DFT-r2SCAN predicts that Fe13Ge3 in Pm-3m, no. 221 has a formation energy E_f of the most favorable swap defect between two different elements of 0.02 eV.
DFT-r2SCAN gives Hf4TiC5 in I4/m a formation energy of -1.0 eV/atom.
r2SCAN with the RPA's correction predicts that Al5Ca in P6/mmm, no. 191 has a mean formation energy of a set of vacancies (RPA-corrected) of 0.49 eV.
DFT-r2SCAN gives Heusler GaVFe2 a volume per atom of 12 Å³ per atom.
r2SCAN+rVV10 predicts that a (0 1 1)-oriented surface of In32AuAs7P24 in Cmm2, no. 35 has a surface energy σ of 1.0 J/m^2.
an optimally tuned hybrid (PBE-based, with a spin-orbit correction) gives AlCa3As3 in Pnma, no. 62 a computed Eg^dir − Eg (optimally tuned hybrid) of 0.00 eV.
r2SCAN+U predicts that Ni16Mg7CaO32 in I-42m, no. 121 has a shear modulus of 56 GPa and a Young's modulus E of 151 GPa.
DFT-HSE06 gives W8Cu3Bi4KO32 in P-1, no. 2 a volume per atom of 14 Å³ per atom.
DFT-HSE06 gives calcium pyrovanadate in C2/m, no. 12 a computed smallest direct gap of 5.08 eV, a ρ of 3.00 g/cm³ and an energy relative to competing phases of -56 meV per atom. In the lab, Ca2V2O7 (P-1) shows a band gap of 2.67 eV (powder, UV-visible absorption edge).
DFT-r2SCAN gives AuSi15C16 in Cm, no. 8 a largest local moment of 0.38 μB, a saturation magnetization of 0.00 T and a magnetic energy difference ΔE = E_other − EFM (lowest-energy other order) of -23 meV per magnetic atom.
DFT-r2SCAN predicts that a (2 1 3)-oriented surface of TiAl3-type InPd3 in I4/mmm, no. 139 has a WF of 4.6 eV.
a hydrogen-like model (on r2SCAN+rVV10's band mass) gives a Zn interstitial (Zn_i) in ordered Mg0.2Hg0.8Se in I-4m2, no. 119 (remark: a hydrogen-like estimate) a depth of the donor charge transition level from the CBM of 0.00 eV and a deepest defect level measured from the nearest band edge of 0.01 eV.
r2SCAN+rVV10 predicts that V5Se8 in C2/m, no. 12 has a magnetization M of 0.0 μB per atom.
DFT-r2SCAN predicts that a (1 1 -1)-oriented surface of NiTeO4 in P21/c, no. 14 has a surface energy σ of 1.0 J/m^2.
r2SCAN+rVV10 gives stannite-type InZn2CuS4 a ρ of 4.51 g/cm³, an energy relative to competing phases of 5 meV per atom and a cohesive energy (E_coh) of 3.60 eV/atom.
DFT-r2SCAN predicts that HgLu2O4 in Fd-3m, no. 227 (remark: no self-trapped carrier was found) has a stabilization energy due to electron self-trapping of 0.00 eV.